DFT results

DFT-PBE gives orthorhombic HfPtSi2 (Pmn21, orthorhombic) (biaxially strained by -1.5% in the (100) plane) an a-axis lattice constant of 4.177 angstrom, a b of 5.683 angstrom, a cell length c of 5.213 angstrom, a ρ of 11.53 g cm⁻³, a mean distance to the closest neighbouring atom of 2.594 angstrom and a shortest Si–neighbor distance in the first coordination shell of 2.550 angstrom. Measurements on unstrained TaC (Fm-3m) find a volume of 11.04 Å³/atom (diffraction). DFT-PBEsol predicts that cubic TaC (uniaxially strained by -1.5% along [111]) has an average volume per atom of 10.9 Å^3/atom. DFT-PBEsol predicts that tetragonal PtCu2Al3 (P4/mmm, tetragonal) (lattice parameters set to NiCu2Al3 values) has a ρ × λ parallel to the c axis of 16.01 10⁻¹⁶ Ω m². Experiment gives unstrained SiO2 (P3221) a volume of 12.55 Å³/atom (diffraction). revPBE+D3 gives orthorhombic SiO2 (Ima2, orthorhombic) (biaxially strained by +1.5% in the (001) plane) (remark: doubtful: it relaxed to a cell whose proportions differ from the given one's by over 8%) an average volume per atom of 17.2 Å^3/atom. SevenNet-l3i5+D3(BJ) (machine-learned potential) gives BaAl2TiO6 (R32) an enthalpy of formation of -2.75 eV per atom. DFT-PBE predicts that a free-standing 2D crystal of VSSe (biaxial strain ε∥ = -0.5%) has a lowest optical-branch frequency at the BZ center (negative for an imaginary mode) of 153.4 cm⁻¹. DFT (LDA) predicts that orthorhombic ordered Hf0.5Ti0.5Si (Pmmm, orthorhombic) has an average volume per atom of 15.2 Å^3/atom. DFT (LDA) predicts that rhombohedral ScAl5N6 (R32, rhombohedral) has an average volume per atom of 10.1 Å^3/atom. DFT-PBE gives cubic Ta6Co8Zn15 (Fm-3m, cubic) a total magnetic moment per atom of 0.00 μB/atom. DFT-PBEsol predicts that MgSiAs2O8 (Amm2) (+1% uniaxial strain along [010]) has an average volume per atom of 11.4 Å^3/atom. DFT-r2SCAN gives orthorhombic ordered Hf0.25Zr0.75Si (Pmmm, orthorhombic) (lattice parameters set to HfTi3Si4 values) an electronic density of states near the Fermi level (within about 0.2 eV) of 0.358 states/eV per atom. PET-OMAD-S (machine-learned potential) gives monoclinic W3GeSi5 (Cm, monoclinic) a bulk modulus K of 210 GPa. DFT-PBE gives trigonal BaAlSiH (P3m1, trigonal) a calculated direct gap Eg,dir of 1.178 eV. vdW-DF-C09 gives rhombohedral PtAgCu2 (R-3m, rhombohedral) (uniaxially strained by +1.6% along [0001]) an electronic density of states near the Fermi level (within about 0.2 eV) of 0.365 states/eV per atom. DFT-PBEsol predicts that tetragonal CaFe2P2 (I4/mmm, tetragonal) (lattice parameters set to BaFe2P2 values) has a mean distance to the closest neighbouring atom of 2.414 angstrom and a mean bond length between the Ca site and its 22 nearest neighbours of 3.546 angstrom. MACE-MPA-0+D3(BJ) (machine-learned potential) gives trigonal TiSi3O8 (P3m1, trigonal) an average volume per atom of 18.8 Å^3/atom. DFT-PBEsol gives WNi2Al (Fm-3m) (at 8 GPa) an a-axis lattice constant of 5.787 angstrom, a ρ of 11.25 g cm⁻³, a mean distance to the closest neighbouring atom of 2.506 angstrom, a shortest W–neighbor distance in the first coordination shell of 2.506 angstrom, a longest W bond length in the first coordination shell of 2.506 angstrom and a (V − V0)/V0 of -3.166 %. PET-OMAD-S (machine-learned potential) predicts that cubic IrPb (Pm-3m, cubic) has a ΔE relative to P6/mmm of 238.0 meV atom⁻¹. MACE-MPA-0 (machine-learned potential) gives NbW (P4/nmm) an average volume per atom of 17.1 Å^3/atom. SevenNet-l3i5 (machine-learned potential) gives cubic Mn3GaP (Pm-3m, cubic) (remark: not the ground state) a lowest optical-branch frequency at the BZ center (negative for an imaginary mode) of -47.63 cm⁻¹. AM05 predicts that tetragonal ordered ZnTe0.5S0.5 (P-4m2, tetragonal) has a calculated direct gap Eg,dir of 1.218 eV. PBE+U gives monoclinic K2V8O17 (C2/m, monoclinic) an average volume per atom of 13.3 Å^3/atom. SCAN predicts that CdCoO2 (Pmmm) has a highest spin magnetic moment among all atomic sites of 2.672 μB. DFT-PBEsol predicts that ScNbMo2Fe2 (Imm2) (+1% uniaxial strain along [010], other dimensions held) has an electronic density of states near the Fermi level (within about 0.2 eV) of 1.054 states/eV per atom, a strain energy per atom of 1.334 meV atom⁻¹ and a σ_uniaxial (tensile > 0) of 3.242 GPa. SevenNet-l3i5+D3(BJ) (machine-learned potential) gives orthorhombic ordered Cd0.5Zn0.5Se0.5Te0.5 (Pmm2, orthorhombic) (remark: without LO-TO splitting) a maximum zone-center phonon frequency (no LO-TO splitting) of 194 cm⁻¹. DFT-PBEsol gives trigonal InGa2P2As (P3m1, trigonal) a bulk modulus K of 72 GPa. PET-OMAD-S (machine-learned potential) gives monoclinic ordered Zn0.75Hg0.25S0.25Se0.5Te0.25 (Pm, monoclinic) an average volume per atom of 24.4 Å^3/atom. In the lab, unstrained Ta5N6 (P63/mcm) shows a volume of 10.92 Å³/atom (diffraction). DFT-PBEsol gives hexagonal Ta5N6 (P63/mcm, hexagonal) (biaxially strained by +1.5% in the (10-10) plane) an average volume per atom of 11.1 Å^3/atom. DFT-PBEsol predicts that orthorhombic Pd2Au (Immm, orthorhombic) (+2.25% [100]/[010] shear strain) has a calculated electronic band gap of 0.00 eV. HSE06@PBE predicts that CaPbSn2O6 (Amm2) (at 8 GPa) has a calculated electronic band gap of 2.89 eV. rev-vdW-DF2 predicts that tetragonal Pb2SnTiO6 (P4mm, tetragonal) has a calculated electronic band gap of 2.06 eV. WC predicts that gray antimony (Sb) (remark: doubtful) has an electronic density of states near the Fermi level (within about 0.2 eV) of 0.070 states/eV per atom.